Computed values

crystal, symmetry, case, method, result, experiment
MnO3Pb, "R-3m, #166", compare: structure, LDA, DFT-LDA atomic volume 12.58 Å3/atom; formation energy in the local density approximation -1.674 eV per atom; maximum atomic moment m_max within the LDA 2.27 μ_B, -
AlCmO3, "R-3c, #167", compare: elements, LDA, DFT-LDA atomic volume 10.14 Å3/atom; formation energy in the local density approximation -3.513 eV per atom; maximum atomic moment m_max within the LDA 6.26 μ_B, -
Al4SiC4, P63mc, compare: mixture, LDA, DFT-LDA atomic volume 10.96 Å3/atom; formation energy in the local density approximation -0.125 eV per atom, "volume 11.20 Å³/atom (298 K, diffraction)"
Be2CaN2, "P-3m1, #164", compare: structure, LDA, DFT-LDA atomic volume 8.71 Å3/atom; formation energy in the local density approximation -1.338 eV per atom, Be2CaN2 (I4/mcm): volume 10.64 Å³/atom (diffraction)
AgInTe2, "I-42d, #122", compare: elements, LDA, DFT-LDA atomic volume 31.88 Å3/atom; formation energy in the local density approximation -0.205 eV per atom, "volume 33.02 Å³/atom (diffraction), formation enthalpy -115.1 kJ/mol, or -0.2982 eV/atom (powder, 298 K, solid-state EMF at 420-489 K)"
Li3NbO4, "P2/c, #13", compare: structure, LDA, DFT-LDA atomic volume 8.82 Å3/atom; formation energy in the local density approximation -2.716 eV per atom, "Li3NbO4 (C2/m): volume 9.48 Å³/atom (300 K, diffraction)"
FHOZn, "P3m1, #156", compare: structure, LDA, DFT-LDA atomic volume 9.03 Å3/atom; formation energy in the local density approximation -1.837 eV per atom, FHOZn (Pnma): volume 9.38 Å³/atom (diffraction)
F4InNa, "I4_1/amd, #141", compare: structure, LDA, DFT-LDA atomic volume 11.45 Å3/atom; formation energy in the local density approximation -2.809 eV per atom, -
C-type AlP3O9, Cc, compare: mixture, LDA, DFT-LDA atomic volume 11.17 Å3/atom; formation energy in the local density approximation -2.700 eV per atom, volume 11.39 Å³/atom (diffraction)
BiGdO6Ra2, "Fm-3m, #225", compare: elements, LDA, DFT-LDA atomic volume 15.95 Å3/atom; formation energy in the local density approximation -2.679 eV per atom; maximum atomic moment m_max within the LDA 6.72 μ_B, -
CsCuF3, "Pbcn, #60", compare: structure, LDA, DFT-LDA atomic volume 16.59 Å3/atom; formation energy in the local density approximation -2.197 eV per atom; maximum atomic moment m_max within the LDA 0.67 μ_B, -
BBa2C3N3, "Cm, #8", compare: mixture, LDA, DFT-LDA atomic volume 17.27 Å3/atom; formation energy in the local density approximation -0.420 eV per atom, -